Calculated properties

CrLa2O6 (space group C2/c, #15) by PBEsol => theoretical direct band gap 2.004 eV [experiment: band gap = 2.39 eV (powder, diffuse reflectance absorption edge)]
NbTa4VC6 (space group P-3m1, #164), neutral vanadium vacancy defect, 48-atom cell, μ_i = μ_i(pure element) by PET-OMat-S (machine-learned potential) => defect formation enthalpy ΔH_f 3.87 eV
YCuPb (space group P63mc), (10-10) surface, 15.8 Å film by r2SCAN => average nearest-neighbour interatomic distance 2.784 Å, vertical distance between the film's topmost and bottommost nuclei 14.90 Å, minimum atomic pair distance r_min 2.689 Å
Mg2KRbH6 (space group P4/mmm, #123), Cs incorporated on the K sublattice, 1/4 substitution by r2SCAN => length of lattice vector a 4.081 Å, unit-cell edge length c 8.158 Å, average distance from the dopant site to its 12 nearest neighbors 2.930 Å, lattice volume change on a per-atom basis 2.551 %
Mo5Nb3CN7 (space group Pm, #6), neutral C-on-N antisite defect (site 3 of 7), supercell size: 32 atoms by HISS => near-Fermi-level density of states (DOS, window half-width ≈ 0.4 eV) 0.210 states/eV per atom
La3Y2 (space group R-3m), (10-11) surface, 9.3 Å film by HSE06 => theoretical electronic band gap 0.00 eV
Y5Rh2Ag (space group Fmmm), Mg substituting for Ag, 1 in 4 by r2SCAN+SOC (remark: doubtful: it includes the strain energy of another functional's geometry) => substitution energy 0.73 eV
Zn2Ca2SrBaN4 (space group Amm2, #38) by HSE06 => hole effective mass m_h* harmonically averaged over directions 0.676 m_0, G_H 30.83 GPa, Hill-averaged Young's modulus 80.66 GPa, mixing enthalpy with respect to I4mm SrCaZnN2 and I4mm BaCaZnN2 12.05 meV per atom, VRH Poisson's ratio 0.308, polycrystalline longitudinal sound velocity 5.050 km s⁻¹
CdHg2ZnTe4 (space group P1), neutral Cd vacancy, 32-atom cell, from the pure elements by PET-MAD-S 1.6 (machine-learned potential) => defect formation enthalpy ΔH_f 2.20 eV
Ga2In2P3As(010) (space group Cm, #8), 6.0 Å thick layer by r2SCAN => VBM depth below vacuum 5.68 eV
TaMoS2Se2 (space group P3m1), P substituting for Se (site 1 of 4), 1 in 12 by HISS => near-Fermi-level density of states (DOS, window half-width ≈ 0.4 eV) 0.358 states/eV per atom
Co4IrTi (space group F-43m, #216) by PBEsol => heat of formation -0.23 eV/atom
Ni (space group Fm-3m), neutral Ni interstitial, 27-atom cell by r2SCAN => near-Fermi-level density of states (DOS, window half-width ≈ 0.4 eV) 1.185 states/eV per atom, spin polarisation in the vicinity of the Fermi level -73.92 %, net magnetic moment of the simulation cell (spin only) 19.83 μ_B, maximum local spin moment 0.737 μ_B
Al2Ru3Nb (space group P4/mmm, #123) by PBEsol => near-Fermi-level density of states (DOS, window half-width ≈ 0.4 eV) 0.481 states/eV per atom
Ga5InTeSe5 (space group Cm, #8), 2D sheet, thickness of 2 layers by HSE06+D3 => average nearest-neighbour interatomic distance 2.486 Å, vertical distance between the top and bottom atoms 13.56 Å, average spacing between adjacent layers 8.427 Å
PdTi2N(11-20) (space group R-3m, #166), 8.8 Å thick layer by HSE06 (remark: doubtful: it includes the strain energy of another functional's geometry) => surface energy per unit area 2.07 J m⁻²
ZnSc2O4 (space group R3m, #160), neutral Sc vacancy defect (6-fold site), supercell size: 28 atoms by LDA => net magnetic moment of the simulation cell (spin only) 3 μ_B, maximum local spin moment 0.705 μ_B
InV2(100) (space group I4/mmm, #139), 6.3 Å thick layer by PET-OMat-S (machine-learned potential) => surface energy per unit area 1.97 J m⁻²
BiCuBa(11-20) (space group P-6m2, #187), 9.3 Å thick layer by r2SCAN+SOC => theoretical direct band gap 0.483 eV
Zn6Mg6Ca(10-11) (space group P6/mmm, #191), 12.6 Å thick layer by HSE06 (remark: doubtful: it includes the strain energy of another functional's geometry) => surface energy per unit area 0.85 J m⁻²
zirconium nitride chloride, C incorporated on the N sublattice in a sheet, 1/8 substitution by HSE06 (remark: doubtful) => net magnetic moment of the simulation cell (spin only) 0.500 μ_B, maximum local spin moment 0.258 μ_B
GaPdCaSr (space group Amm2, #38) by PET-OMat-S (machine-learned potential) => wavenumber of the lowest-lying optical phonon at the Brillouin zone centre (negative if imaginary) 77.95 1/cm
ordered YTe0.5S0.5 (space group P6_3/mmc, #194), N incorporated on the S sublattice, 1/8 substitution by PBEsol => near-Fermi-level density of states (DOS, window half-width ≈ 0.4 eV) 0.296 states/eV per atom
AuHf4GeC2 (space group Amm2, #38) by LDA (VWN) => near-Fermi-level density of states (DOS, window half-width ≈ 0.4 eV) 0.451 states/eV per atom
VMoO5 (space group P4/n), Ge substituting for O (2-fold site), 1 in 20 by LDA (remark: doubtful: it includes the strain energy of another functional's geometry) => substitution energy 5.10 eV
SrPdSb (space group P63/mmc), Bi substituting for Sb, 1 in 8 by WC => near-Fermi-level density of states (DOS, window half-width ≈ 0.4 eV) 0.687 states/eV per atom
Co2MgP2 (space group I4/mmm, #139), In incorporated on the Mg sublattice, 1/5 substitution by PBEsol => substitution energy 1.86 eV
GaAlCuLiSe4 (space group I-4, #82) by PBEsol+D3 => electron effective mass 0.15 m_0
Sn3O4 (space group Pbam), (100) surface, 10.9 Å film by vdW-DF-C09 (remark: doubtful: it includes the strain energy of another functional's geometry) => surface energy per unit area 0.48 J m⁻²
GaCsSe2 (space group C2/c, #15) by PBEsol => heat of formation -0.97 eV/atom
CuZnO2 (space group P4/mmm, #123) by PBEsol => cell volume per atom 9.4 A^3/atom
Ga3AuLa3Ge2(10-10) (space group P-62m, #189), 12.6 Å thick layer by r2SCAN+D3(BJ)-ATM+SOC (remark: doubtful: it includes the strain energy of another functional's geometry) => surface energy per unit area 0.90 J m⁻²